| Crystal | Space group | Case | Theory | Result | experiment |
|---|---|---|---|---|---|
| Ag2HgSiTe3S | Cm | - | r2SCAN+rVV10 | formation energy from the elements -0.2 eV per atom | - |
| Gd3CuO6 | Cmc21 | - | r2SCAN | atomic volume 14 Å3/atom | - |
| Zn4Se3S | P-43m | (1 0 0) surface plane | r2SCAN | surface energy γ 0.6 J/m^2 | - |
| Ta2NbC3 | Immm | (1 0 5) surface plane | r2SCAN | E_vac − EF 3.7 eV | - |
| AgCdVO4 | Pnma | - | HSE06 | theoretical smallest direct gap 3.63 eV | - |
| La4Ge5Si2 | P2/m | - | r2SCAN | G 44 GPa; Young's modulus 110 GPa | - |
| Sc2Rh5Sn | Pbam | - | r2SCAN | calculated density 9.63 g/cm3; energy above the convex hull of competing phases -21 meV atom⁻¹; cohesive energy (E_coh) 5.61 eV per atom; density of states at the Fermi level 0.71 per eV per atom | - |
| Y5Os2O12 | C2/m | - | r2SCAN | G 79 GPa; Young's modulus 207 GPa | - |
| La3AlO6 | Cmc21 | - | r2SCAN+U ΔSCF, scaled to measurement | estimated E_abs (Ce³⁺, lowest 4f→5d) 3.05 eV | - |
| AuBi2 | I4/mmm | - | r2SCAN+rVV10 | calculated density 13.13 g/cm3; energy above the convex hull of competing phases 169 meV atom⁻¹; cohesive energy (E_coh) 2.77 eV per atom; density of states at the Fermi level 0.55 per eV per atom | - |
| FeVTe2 | P21/c | - | r2SCAN | compression modulus 20 GPa | - |
| zinc-blende InSb | F-43m | (1 1 0) surface plane | r2SCAN | adsorption energy of intact CH4 (r²SCAN) -0.09 eV | - |
| Pt2GaSi2 | P63/mmc | (0001) surface plane | r2SCAN | surface energy γ 1.2 J/m^2 | - |
| B20 RuGe | - | - | HSE06 | theoretical smallest direct gap 0.70 eV; theoretical energy gap including spin-orbit interaction 0.52 eV | band gap = 0.15 eV (B20 cubic, ceramic, electrical resistivity) |
| MgZr3O | Cmcm | - | r2SCAN | compression modulus 109 GPa | - |
| Sc2TiN3 | Immm | - | r2SCAN | compression modulus 239 GPa | - |